compound, symmetry, case, theory, remark, result, experiment
zincblende BP(110) surface, -, d_slab = 8.0 Å, revPBE, -, theoretical minimum direct band gap 1.193 eV, "BP (F-43m): smallest direct gap 4.25 eV (film, photo- and electroreflectance)"
Zr2TiSnS8, C2/m, -, PBE, -, length of lattice vector a 12.41 Å; b-axis length 7.396 Å; c lattice constant 7.278 Å, -
Mg2Cd2HgTe3Se2, "C2, no. 5", -, r2SCAN, -, enthalpy of formation -0.8 eV per atom, -
tetragonal PbWO4, -, -, PET-MAD-S 1.6 (machine-learned potential), -, mean atomic volume 15 Å³/atom, "volume 15.04 Å³/atom (290 K, diffraction)"
Cu3Au-type Au3Li, -, -, PW91, doubtful, DOS near EF (about ±0.2 eV) 0.249 states/eV per atom, -
In2CdSnO4, "Pmm2, no. 25", -, PBEsol, -, DOS near EF (about ±0.4 eV) 0.185 states/eV per atom, -
TiVCo6N2, "Fm-3m, no. 225", -, MACE-MPA-0 (machine-learned potential), -, isotropic aggregate VS 3.953 km s⁻¹; θD^el 602.0 K, -
rutile HfO2(100) surface, -, d_slab = 7.3 Å, MACE-MPA-0 (machine-learned potential), -, γ_surf 1.1 J m-2, -
TaWS3Se, "P3m1, no. 156", -, rSCAN, -, DOS near EF (about ±0.4 eV) 0.323 states/eV per atom, -
Ga4Al2Sb2PN3, Pm, -, PET-MAD-S 1.6 (machine-learned potential), -, Hill-averaged shear modulus GH 33.76 GPa; Hill Young's modulus EH 88.50 GPa; highest zone-center phonon frequency of the computed cell 757.4 1/cm, -
Cu2SO4, "Fddd, no. 70", "free-standing 2D crystal, 3L", rVV10, -, cleavage energy Ecl 0.5 J m-2, -
GeSiO4, "Cmmm, no. 65", -, MS2, doubtful: it includes the strain energy of another functional's geometry, enthalpy of formation -2.3 eV per atom, -